NaRa2O6Br in Fm-3m | WC | average electron effective mass: 0.41 mₑ
Ti$_{2}$NbAl$_{3}$ in Cmmm, no. 65 | DFT-HSE06 | enthalpy of formation: -0.45 eV/atom
NaLi$_{2}$PBr$_{6}$ in R-3, no. 148 | DFT-r2SCAN | static dielectric constant ε$_{0}$: 19.5
AuInPd in F-43m, no. 216 | DFT-PBEsol | volume per atom: 20.3 Å^3/atom
AlCoRhNi in Pmmm, no. 47 | DFT-r2SCAN (remark: doubtful; without LO-TO splitting) | highest optical phonon frequency at Γ: 344 cm^-1
SbNTe in P2$_{1}$/c, no. 14 | rVV10 (remark: without LO-TO splitting) | highest optical phonon frequency at Γ: 2277 cm^-1
K$_{2}$Li$_{2}$TeSe in Pmc2$_{1}$, no. 26 | DFT-r2SCAN | average electron effective mass: 0.28 mₑ
TiPtCu$_{4}$ in F-43m, no. 216, shear strain of +1.5% between the [110] and [001] directions | DFT-PBEsol | DOS near E$_{F}$ (about ±0.2 eV): 0.412 states/eV per atom | total energy per atom referenced to zero strain: 0.615 meV per atom | σ$_{shear}$: 1.097 GPa
Sr$_{2}$Pd$_{3}$Ge in R-3m, no. 166 | rMS-RPBEl (remark: doubtful: it includes the strain energy of another functional's geometry) | enthalpy of formation: -0.62 eV/atom
MgCdZnTe$_{2}$Se in C2, no. 5 | DFT-r2SCAN | static dielectric constant ε$_{0}$: 9.4
CaMg$_{2}$S$_{3}$ in Immm, no. 71 | r²SCAN+D4 | mean electronic dielectric constant ε$_{∞}$: 4.859 | direction-averaged n(0): 2.204
CoNiSi$_{2}$ in P4mm, no. 99, in the unit cell of PtNiSi$_{2}$ | DFT-HSE06 | calculated band gap: 0.00 eV
magnesium metasilicate post-perovskite | DFT-HSE06 | volume per atom: 8.1 Å^3/atom [observed: MgSiO3 (Pbca): volume 10.42 Å³/atom (diffraction)]
SnCl$_{3}$Br in Pmn2$_{1}$, no. 31 | HSE06+D3(BJ) | calculated band gap: 4.21 eV
SnPbGe$_{4}$S$_{2}$Te$_{4}$ in Cm, no. 8, (001) plane strained biaxially by +3%, remaining dimensions unchanged | MS0 | calculated band gap: 0.63 eV
Cr$_{2}$Ta$_{2}$C$_{3}$ in C2/m, no. 12 | DFT-HSE06 | incompressibility: 277 GPa
Zr$_{2}$Cu$_{2}$Ag$_{2}$InAl in P-4m2, no. 115 | DFT-PBEsol | enthalpy of formation: -0.23 eV/atom
NbPd$_{2}$Al$_{3}$ in P4/mmm, no. 123 | DFT (LDA) | calculated band gap: 0.00 eV
tellurium dioxide (TeO$_{2}$) in P2$_{1}$2$_{1}$2$_{1}$, no. 19 | DFT-r2SCAN | calculated minimum direct energy gap: 3.672 eV [observed: TeO2 (alpha-TeO2 (paratellurite), P41212): smallest direct gap 3.79 eV (powder, diffuse reflectance spectroscopy)]
LaMo2Ga2C in P4/mmm | PBEsol+DMFT | largest screened d-shell local moment in the paramagnetic phase: 0.184 μ_B | maximum equal-time d-shell moment: 1.762 μ_B | mass enhancement factor: 1.159
Fr$_{2}$SeS$_{2}$ in Cmc2$_{1}$, no. 36 | r²SCAN+D3(BJ)-ATM+SOC | reciprocal of the direction-averaged inverse hole effective mass: 2.914 mₑ | ΔH$_{mix}$ relative to Fr$_{2}$Se$_{3}$ (Cmc21) and Fr$_{2}$S$_{3}$ (Cmc21): -2.759 meV per atom
zinc diphosphide (ZnP$_{2}$) in I4$_{1}$22, no. 98 | SOGGA | reciprocal of the direction-averaged inverse hole effective mass: 0.245 mₑ [observed: ZnP2 (P21/c): hole mass 4.27 m_e (along a, exciton reflectivity and transmission spectra)]
ScNbS$_{4}$ in C2/m, no. 12 | DFT-PBEsol | enthalpy of formation: -1.20 eV/atom
NaBa$_{4}$AuC$_{2}$O$_{10}$ in I-42m, no. 121, at p = 12 GPa | DFT-PBEsol | calculated minimum direct energy gap: 2.765 eV